trigonal ordered GaSe0.5S0.5 (space group P3m1, trigonal) by PBE+D3(BJ) -> atomic volume 23.1 Å^3/atom
C54 TiSi2 (space group Fddd), (100) surface, 8.4 Å film by DFT (PBE) -> surface formation energy 2.08 J m-2
beta-MgCl2 (space group P-3m1, trigonal), atomically thin sheet, 1 ML by PW91 -> theoretical band gap 6.08 eV; vs experiment: bulk MgCl2 (R-3m): band gap = 9.2 eV
α-LaS2, P dopant on a S site (next to 5 La), 1 out of 16 by LAK -> theoretical widest band gap in the vicinity of the Fermi level 0.875 eV, theoretical E_LUMO − E_HOMO 0.000 eV
monoclinic ordered InSe0.5S0.5 (space group Pm, monoclinic), atomically thin sheet, 1 ML by DFT-LDA -> IP 6.15 eV
hexagonal BN (space group P-6m2, hexagonal), atomically thin sheet, number of layers: 3 by DFT-LDA -> electron affinity (EA) 1.87 eV; vs experiment: BN (cubic, F-43m): electron affinity = -0.3 eV
rock-salt BaS (space group Fm-3m) by DFT (PBEsol) -> atomic volume 32.2 Å^3/atom; vs experiment: volume = 32.58 Å³/atom (diffraction)
tetragonal bismuth niobium vanadium oxide (Bi2NbVO8) (space group I-4m2, tetragonal) by PET-OMat-S (machine-learned potential) -> atomic volume 15.5 Å^3/atom
tetragonal Ti4Nb3Al9 intermetallic (space group P4/mmm, tetragonal), Mg dopant on a Ti site (site 3 of 3), 1 out of 8 by r2SCAN meta-GGA -> unit-cell parameter a 5.638 Å, unit-cell parameter c 8.203 Å, mean distance between the dopant and its 12 nearest neighbours 2.860 Å, relative change in volume per atom 0.722 %
monoclinic potassium copper aluminum fluoride (K4CuAlF8) (space group C2/m, monoclinic), O dopant on a F site (site 5 of 5), 12.5% O substitution by DFT (PBEsol) (remark: doubtful) -> total spin magnetic moment of the cell 0.429 μ_B, maximum local spin moment 0.219 μ_B
chalcopyrite CuInS2(110) slab (space group I-42d, tetragonal), d_slab = 5.9 Å by DFT (PBE) -> IP 5.22 eV; vs experiment: CuInS2 (I-42d): ionisation energy = 5.05 eV
monoclinic magnesium cadmium zinc oxide (MgCdZnO3) (space group P2_1/m, monoclinic), (100) face, d_slab = 16.4 Å by BLYP -> E_vac − EF 4.64 eV